compound & space group & functional & calculated band gap [eV] & measured \\
\hline
LiGeTaO$_5$ & #15 & HSE06 & 5.5 & - \\
CaYO2(NO2) & Cm & HSE06 & 4.0 & - \\
RbK2As7 & P-1 & DD-RSH-CAM with spin-orbit coupling & 2.6 & - \\
Hf$_2$Ni$_2$Sn & #6 & r2SCAN & 0.0 & - \\
CsTaB$_2$O$_6$ & #31 & HSE06 with spin-orbit coupling & 5.0 & - \\
α-sodium trioxovanadate(V) & - & HSE06 & 4.9 & band gap = 3.1 eV (powder, 295 K, diffuse reflectance) \\
KCuHgS$_2$ & #119 & HSE06 & 1.4 & - \\
Ce$_4$BiO$_4$I & #123 & r2SCAN+rVV10 & 0.0 & - \\